DFT results

Fe₃RhSi₄ [R3] by PBEsol → ρ_calc 7.028 g/cm3, average nearest-neighbor distance ⟨dNN⟩ 2.289 Å, cell length a 6.330 Å, c-axis length 7.818 Å, mean Rh-site bond distance (CN = 13) 2.586 Å
C₁₂H₈AgN₅S₃ [C2] by r2SCAN+D3(BJ) → ρ_calc 1.938 g/cm3, average nearest-neighbor distance ⟨dNN⟩ 1.264 Å, cell length a 29.54 Å, lattice parameter b 5.818 Å, c-axis length 4.272 Å, β angle of the conventional unit cell 95.92 °
Sc₆ZnHgN₂ [R32] by r2SCAN → ρ_calc 5.449 g/cm3, average nearest-neighbor distance ⟨dNN⟩ 2.355 Å, cell length a 6.239 Å, c-axis length 15.29 Å, mean Hg-site bond distance (CN = 3) 2.925 Å
CdPb₄Se₅ [I4/mmm] by PBEsol → ρ_calc 8.116 g/cm3, average nearest-neighbor distance ⟨dNN⟩ 2.889 Å, cell length a 4.278 Å, c-axis length 29.87 Å, mean Pb-site bond distance (CN = 6) 3.033 Å
Sn₃Bi₂Se₆ [P-31m] by r2SCAN → ρ_calc 6.351 g/cm3, average nearest-neighbor distance ⟨dNN⟩ 2.982 Å, cell length a 7.149 Å, c-axis length 7.371 Å, mean Bi-site bond distance (CN = 6) 2.967 Å [lab value: Sn3Bi2Se6 (orthorhombic): density = 6.883 g/cm³ (calculated from X-ray cell)]
fcc Ar [Fm-3m] by r2SCAN+D3(BJ) → ρ_calc 1.785 g/cm3 [lab value: density = 1.771 g/cm³ (fcc, 0 K)]
LaCrO₄ [I4₁/a] by r2SCAN → ρ_calc 5.261 g/cm3, average nearest-neighbor distance ⟨dNN⟩ 1.847 Å, cell length a 5.188 Å, c-axis length 11.96 Å, mean Cr-site bond distance (CN = 4) 1.717 Å
VMo₂Se₆ [P-31m] by r2SCAN+rVV10 → ρ_calc 6.469 g/cm3, average nearest-neighbor distance ⟨dNN⟩ 2.493 Å, cell length a 5.753 Å, c-axis length 6.419 Å, mean Mo-site bond distance (CN = 6) 2.537 Å
cubic SrTaO₃ by r2SCAN → ρ_calc 8.021 g/cm3, average nearest-neighbor distance ⟨dNN⟩ 2.183 Å, cell length a 4.032 Å, mean Ta-site bond distance (CN = 6) 2.016 Å [lab value: SrTaO3 (Pm-3m): a = 4.05 Å (film, 74 nm, FFT of cross-sectional TEM image)]
Hf₂BiN [R3m] by r2SCAN → ρ_calc 13.78 g/cm3, average nearest-neighbor distance ⟨dNN⟩ 2.460 Å, cell length a 3.470 Å, c-axis length 20.11 Å, mean Bi-site bond distance (CN = 12) 3.234 Å
NbZn₄ [R-3m] by r2SCAN → ρ_calc 7.762 g/cm3, average nearest-neighbor distance ⟨dNN⟩ 2.716 Å, cell length a 2.788 Å, c-axis length 33.80 Å, mean Zn-site bond distance (CN = 12) 2.765 Å
Sc₄AgZn₂Al [C2] by r2SCAN → ρ_calc 4.820 g/cm3, average nearest-neighbor distance ⟨dNN⟩ 2.902 Å, cell length a 8.262 Å, lattice parameter b 14.31 Å, c-axis length 8.262 Å, β angle of the conventional unit cell 109.5 °
Cu2HgGeS4 [P1] by r2SCAN → ρ_calc 5.400 g/cm3, average nearest-neighbor distance ⟨dNN⟩ 2.277 Å, cell length a 6.581 Å, lattice parameter b 6.590 Å, c-axis length 7.847 Å [lab value: Cu2HgGeS4 (tetragonal, low-temperature modification, I-42m): density = 5.5339 g/cm³ (X-ray density)]
Cr₂PtPdNi₂ [P4/mmm] by r2SCAN (remark: not the ground state; doubtful) → ρ_calc 11.73 g/cm3, average nearest-neighbor distance ⟨dNN⟩ 2.492 Å, cell length a 2.605 Å, c-axis length 10.90 Å, mean Cr-site bond distance (CN = 12) 2.574 Å
B₃N₂Sb [Fmm2] by r2SCAN+D3(BJ) → ρ_calc 3.711 g/cm3, average nearest-neighbor distance ⟨dNN⟩ 1.582 Å, cell length a 2.576 Å, lattice parameter b 6.363 Å, c-axis length 19.90 Å, mean Sb-site bond distance (CN = 3) 2.480 Å
Ruddlesden–Popper Sr3Ti2O7 [I4/mmm] by PBEsol → ρ_calc 5.115 g/cm3, average nearest-neighbor distance ⟨dNN⟩ 2.100 Å, cell length a 3.887 Å, c-axis length 20.22 Å, mean distance between the Sr site and its first-shell neighbors 2.652 Å [lab value: a = 3.9 Å (Ruddlesden-Popper n=2)]
CaTiN₂ [I4₁/amd] by r2SCAN → ρ_calc 4.091 g/cm3, average nearest-neighbor distance ⟨dNN⟩ 2.090 Å, cell length a 4.569 Å, c-axis length 9.018 Å, mean Ca-site bond distance (CN = 6) 2.360 Å
Sr₂CuPd₃P₄ [P-4m2] by r2SCAN → ρ_calc 6.318 g/cm3, average nearest-neighbor distance ⟨dNN⟩ 2.612 Å, cell length a 4.277 Å, c-axis length 9.799 Å, mean distance between the Pd site and its first-shell neighbors 2.452 Å
T′-phase La₂CuO₄ by PBEsol → ρ_calc 6.865 g/cm3, average nearest-neighbor distance ⟨dNN⟩ 2.194 Å, cell length a 3.962 Å, c-axis length 12.49 Å, mean La-site bond distance (CN = 4) 2.353 Å [lab value: a = 3.778, c = 13.093 Å (tetragonal K2NiF4 type); La2CuO4 (Cmce): density = 7.03 g/cm³ (single crystal, annealed in N2)]
InAl₅P₂As₄ [Cm] by r2SCAN → ρ_calc 3.700 g/cm3, average nearest-neighbor distance ⟨dNN⟩ 2.425 Å, cell length a 17.50 Å, lattice parameter b 4.011 Å, c-axis length 8.035 Å, β angle of the conventional unit cell 103.4 °
cubic CdSe [F-43m] by PBEsol → ρ_calc 5.626 g/cm3, average nearest-neighbor distance ⟨dNN⟩ 2.637 Å, cell length a 6.091 Å, mean Cd-site bond distance (CN = 4) 2.637 Å [lab value: density = 5.66 g/cm³ (zinc blende), a = 6.05 Å (β (cubic))]
TaSi₂ [C2/m] by r2SCAN → ρ_calc 8.052 g/cm3, average nearest-neighbor distance ⟨dNN⟩ 2.584 Å, cell length a 9.381 Å, lattice parameter b 2.799 Å, c-axis length 8.223 Å, β angle of the conventional unit cell 115.0 ° [lab value: TaSi2 (C40, P6222): density = 9140 kg/m³, or 9.14 g/cm³]
NiAg₅ [Cmmm] by r2SCAN → ρ_calc 10.29 g/cm3, average nearest-neighbor distance ⟨dNN⟩ 2.777 Å, cell length a 4.048 Å, lattice parameter b 11.97 Å, c-axis length 3.986 Å, mean Ni-site bond distance (CN = 12) 2.806 Å
MgCu₂GeTe₄ [Amm2] by r2SCAN → ρ_calc 5.319 g/cm3, average nearest-neighbor distance ⟨dNN⟩ 2.591 Å
cubic perovskite TlCdF₃ by HSE06 (remark: doubtful: two programs disagree under PBEsol) → ρ_calc 6.999 g/cm3, average nearest-neighbor distance ⟨dNN⟩ 2.414 Å, cell length a 4.459 Å, mean Cd-site bond distance (CN = 6) 2.230 Å [lab value: density = 7.309 g/cm³ (perovskite (cubic), 298 K, X-ray), a = 4.4 Å (compiled experimental lattice constant)]
Pt3CoCu6Al2 [Cm] by r2SCAN → ρ_calc 11.61 g/cm3, average nearest-neighbor distance ⟨dNN⟩ 2.548 Å, cell length a 13.33 Å, lattice parameter b 3.745 Å, c-axis length 7.352 Å, β angle of the conventional unit cell 122.7 °
Ag₂CaSnO₄ [P2/m] by r2SCAN → ρ_calc 6.613 g/cm3, average nearest-neighbor distance ⟨dNN⟩ 2.205 Å, cell length a 5.872 Å, lattice parameter b 3.245 Å, c-axis length 6.418 Å, β angle of the conventional unit cell 115.8 °
Fe2Mn3Pt2Ni [Pmm2] by r2SCAN → ρ_calc 11.04 g/cm3, average nearest-neighbor distance ⟨dNN⟩ 2.535 Å, cell length a 2.967 Å, lattice parameter b 5.944 Å, c-axis length 6.186 Å, mean Mn-site bond distance (CN = 13) 2.759 Å
Al₄GaP₃As₂ [Cm] by PBEsol → ρ_calc 3.273 g/cm3, average nearest-neighbor distance ⟨dNN⟩ 2.382 Å, cell length a 20.38 Å, lattice parameter b 3.924 Å, c-axis length 5.542 Å, β angle of the conventional unit cell 105.8 °
Pd₅Cu [P4/mmm] by r2SCAN → ρ_calc 11.43 g/cm3, average nearest-neighbor distance ⟨dNN⟩ 2.684 Å, cell length a 2.755 Å, c-axis length 11.41 Å, mean Cu-site bond distance (CN = 12) 2.661 Å
YTiBr₆ [Fm-3m] by r2SCAN → ρ_calc 3.353 g/cm3, average nearest-neighbor distance ⟨dNN⟩ 2.596 Å, cell length a 10.69 Å, mean Br-site bond distance (CN = 2) 2.672 Å
SnSe [F-43m] by rev-vdW-DF2 → ρ_calc 4.313 g/cm3, average nearest-neighbor distance ⟨dNN⟩ 2.913 Å, cell length a 6.727 Å, smallest separation between any tin atom and another atom 2.913 Å [lab value: SnSe (orthorhombic distorted rock salt, Pnma): density = 6.18 g/cm³ (300 K)]